{"compound": "TiCl4", "space_group": "P21/c", "method": "PBE+D3", "formation energy per atom [eV/atom]": -1.67}
{"compound": "Pb5S2I6", "space_group": "C2/m", "method": "vdW-DF-cx", "formation energy per atom [eV/atom]": -0.59}
{"compound": "half-Heusler LuPtBi", "space_group": "F-43m", "method": "LAK", "formation energy per atom [eV/atom]": -0.97}
{"compound": "Gd1 Pd1", "space_group": "Cmcm", "method": "rev-vdW-DF2", "formation energy per atom [eV/atom]": -0.89, "experiment": "formation enthalpy -165.2 kJ/mol (powder, direct synthesis calorimetry)"}
{"compound": "In1 Pd2 Ti1", "space_group": "Fm-3m", "method": "PBE+D3", "formation energy per atom [eV/atom]": -0.59}
{"compound": "foordite tin niobate", "method": "r2SCAN0", "formation energy per atom [eV/atom]": -2.60}
{"compound": "Li(H2SeO3)(HSeO3)", "space_group": "Pc", "method": "HSE06", "formation energy per atom [eV/atom]": -1.05, "experiment": "formation enthalpy -1371.7 kJ/mol (single crystal, 298.15 K, solution calorimetry)"}
{"compound": "Pt2B", "space_group": "P63/mmc", "method": "vdW-DF-cx", "formation energy per atom [eV/atom]": -0.18}
{"compound": "delafossite silver indium oxide", "method": "revTPSS", "formation energy per atom [eV/atom]": -1.02}
{"compound": "Sc5 Sn3", "space_group": "P6_3/mcm", "method": "HSE06, corrected for spin-orbit coupling", "formation energy per atom [eV/atom]": -0.75}
{"compound": "rock salt calcium monoselenide", "space_group": "Fm-3m", "method": "rVV10", "formation energy per atom [eV/atom]": -2.08, "experiment": "formation enthalpy -88 kcal/mol (298 K)"}
{"compound": "Ga3 Rh1", "space_group": "P4_2/mnm", "method": "B3LYP", "formation energy per atom [eV/atom]": -0.52, "experiment": "formation enthalpy -179.6 kJ/mol (powder, high-temperature direct synthesis calorimetry)"}
{"compound": "shandite-type Co3Sn2S2", "method": "PBE0", "formation energy per atom [eV/atom]": -0.30}
{"compound": "Ba2 Gd1 In1 Te5", "space_group": "Cmc2_1", "method": "optB86b-vdW", "formation energy per atom [eV/atom]": -1.35}
{"compound": "Cs3 Cu2 I5", "space_group": "Pnma", "method": "r2SCAN+rVV10", "formation energy per atom [eV/atom]": -1.16}
{"compound": "CsCl-type TmAu", "space_group": "Pm-3m", "method": "OFR2", "formation energy per atom [eV/atom]": -0.92}
{"compound": "β-dimolybdenum nitride", "method": "r2SCAN", "formation energy per atom [eV/atom]": -0.32, "experiment": "formation enthalpy -69.61 kJ/mol (powder, 298 K, combustion calorimetry)"}
{"compound": "Cs4 Ge1 P4 Se12", "space_group": "Pca2_1", "method": "B3LYP", "remark": "it relaxed far from the starting structure", "formation energy per atom [eV/atom]": -0.66}
{"compound": "Ba2 O11 Te2 V2", "space_group": "P2_1/m", "method": "BLYP", "formation energy per atom [eV/atom]": -2.27}
{"compound": "cubic Laves phase TaCo2", "method": "MS2", "formation energy per atom [eV/atom]": -0.15}
{"compound": "Cs1 Er1 Te3 Zn1", "space_group": "Cmcm", "method": "optB86b-vdW", "formation energy per atom [eV/atom]": -1.11}
{"compound": "orthorhombic chromium monoboride", "method": "rVV10", "formation energy per atom [eV/atom]": -0.47, "experiment": "formation enthalpy -75.4 kJ/mol (orthorhombic)"}
{"compound": "rock salt silver monofluoride", "space_group": "Fm-3m", "method": "BEEF-vdW", "formation energy per atom [eV/atom]": -1.10, "experiment": "formation enthalpy -204.6 kJ/mol (rock salt (B1), 298.15 K)"}
{"compound": "B3 K1 O9 Zn4", "space_group": "P2/c", "method": "r2SCAN", "formation energy per atom [eV/atom]": -2.13}